First-principles data

- RbNbO3 [Pbcm]: r²SCAN calculated electronic band gap 4.4 eV
- C2 K2 O6 Zn1 [P-4, No. 81]: HSE calculated electronic band gap 5.4 eV
- Mg2 O6 Te1 Zn1 [P1, No. 1]: PBE0 calculated electronic band gap 5.2 eV
- Nb2O2Cl3F [C2]: HSE calculated electronic band gap 1.7 eV
- Hg1 Mg1 O4 P1 [C2/c, No. 15]: HSE calculated electronic band gap 4.0 eV
- Ba3 F4 Na2 Po2 [I4/mmm, No. 139]: r²SCAN+rVV10 calculated electronic band gap 2.5 eV
- Ca1 Mg1 Te2 [R-3m, No. 166]: DD-r²SCANH with spin-orbit coupling calculated electronic band gap 2.7 eV
- MoReB2 [I41md]: r²SCAN calculated electronic band gap 0.0 eV
- H2 P2 Pt1 [Pbca, No. 61]: DD-r²SCANH with spin-orbit coupling calculated electronic band gap 2.0 eV
- LaBi3O4S2 [Pm]: HSE calculated electronic band gap 2.0 eV
- Ag1 Br1 H3 N1 [P2_1/m, No. 11]: HSE calculated electronic band gap 3.6 eV
- N24 Si17 Ti1 [Pm, No. 6]: r²SCAN calculated electronic band gap 2.9 eV
- BaZnGeF [P4/nmm]: r²SCAN+rVV10 calculated electronic band gap 0.0 eV
- HgIn2Se4 [I-4]: HSE calculated electronic band gap 1.5 eV [measured: band gap 1.45 eV]
- BaCeO3 [Imma]: DD-r²SCANH with spin-orbit coupling calculated electronic band gap 4.4 eV [measured: BaCeO3 (Pnma): optical gap 3.1 eV (powder, onset of absorption edge, air-annealed, optical transmission)]
- Mg3InSb3 [C2221]: DD-RSH-CAM with spin-orbit coupling calculated electronic band gap 0.8 eV